Benchmark for Na3Sn2ClF6 (R-3c)

Band gap: lab: 3.88 eV (optical gap, UV-vis-NIR diffuse reflectance edge) | calculated: DFT-LDA 2.91 eV; PBE0 5.06 eV; HSE 4.37 eV; DD-r2SCANH with spin-orbit coupling, on the r2SCAN structure 5.81 eV; GGA-PBEsol 3.13 eV; SCAN 3.56 eV; GGA-PBE 3.38 eV; r²SCAN 3.66 eV; r2SCAN0 5.22 eV; r2SCAN0, on the r2SCAN structure 5.20 eV; rev-vdW-DF2 3.22 eV; vdW-DF3-opt2 3.17 eV; HSE06+D3 4.12 eV; r2SCANh 4.28 eV
Lattice constant a: lab: 5.741 Å (296 K, X-ray diffraction) | calculated: r2SCANh 5.714 Å; r2SCAN+rVV10 5.672 Å; PBE0 5.776 Å; GGA-PBEsol 5.716 Å; HSE 5.781 Å; BEEF-vdW 5.884 Å; vdW-DF-cx 5.773 Å; rev-vdW-DF2 5.753 Å; optB88-vdW 5.734 Å; DFT-LDA 5.551 Å; LAK 5.7 Å; r²SCAN 5.722 Å; GGA-PBE 5.847 Å; revPBE+D3 5.79 Å
Lattice constant c: lab: 43.503 Å (296 K, X-ray diffraction) | calculated: optB86b-vdW 43.01 Å; PBE0 44.04 Å; rVV10 43.37 Å; r2SCAN+D3 42.35 Å; GGA-PBEsol 43.01 Å; DFT-LDA 41.65 Å; HSE06+D3 42.4 Å; BEEF-vdW 45.36 Å; revPBE 46.59 Å; revPBE+D3 43.22 Å; r²SCAN 42.91 Å; GGA-PBE 44.77 Å; HSE 44.06 Å; LAK 43.33 Å